Calculated properties

C18H17NO [P-1] was studied in HSE06, where its calculated minimum direct band gap equals 4.38 eV and its calculated band gap in the presence of spin-orbit coupling equals 4.32 eV. Within HSE06, Ca3N6PuSm2 [C2/m] (remark: 4f levels left out) is found to have a calculated minimum direct band gap of 1.63 eV. BiPuRb2Se4 [P2/m] was studied in HSE06, where its calculated minimum direct band gap equals 1.96 eV. TmCrO3 [Pnma] was studied in HSE06 (remark: 4f levels left out), where its calculated minimum direct band gap equals 4.52 eV. As measured, it has an optical gap of 3.29 eV (from a Tauc plot for a direct gap, at an unstated temperature, by diffuse reflectance, on a powder). Within r2SCAN+rVV10, RbAtF [I4/mmm] is found to have a calculated minimum direct band gap of 1.29 eV, a calculated band gap in the presence of spin-orbit coupling of 0.64 eV and a calculated direct gap Eg,dir with spin-orbit coupling included of 0.64 eV. Within HSE06, TbYCu2O4 [P-3m1] (remark: 4f levels left out) is found to have a calculated minimum direct band gap of 4.03 eV. Within HSE06, CaHfO7Ti2 [P-1] is found to have a calculated minimum direct band gap of 4.66 eV, a calculated band gap in the presence of spin-orbit coupling of 4.62 eV and a calculated direct gap Eg,dir with spin-orbit coupling included of 4.66 eV. perovskite CoInO3 [Pnma] was studied in r2SCAN+U, where its calculated minimum direct band gap equals 1.77 eV. Within HSE06, AlS2Tl [C2/c] is found to have a calculated minimum direct band gap of 2.61 eV, a calculated band gap in the presence of spin-orbit coupling of 2.31 eV and a calculated direct gap Eg,dir with spin-orbit coupling included of 2.39 eV. Ce(AsO4)Br [C2/m] was studied in HSE06, where its calculated minimum direct band gap equals 1.50 eV, its calculated band gap in the presence of spin-orbit coupling equals 1.38 eV and its calculated direct gap Eg,dir with spin-orbit coupling included equals 1.40 eV. C16H12FNO2S [P-1] was studied in r2SCAN+rVV10, where its calculated minimum direct band gap equals 3.52 eV. Within GW (G0W0@r2SCAN), C4H8BNaO4 [C2/c] is found to have a calculated minimum direct band gap of 8.25 eV, a spectral weight of the quasiparticle peak at the VBM of 0.83 and a quasiparticle renormalization factor Z at the CBM of 0.88.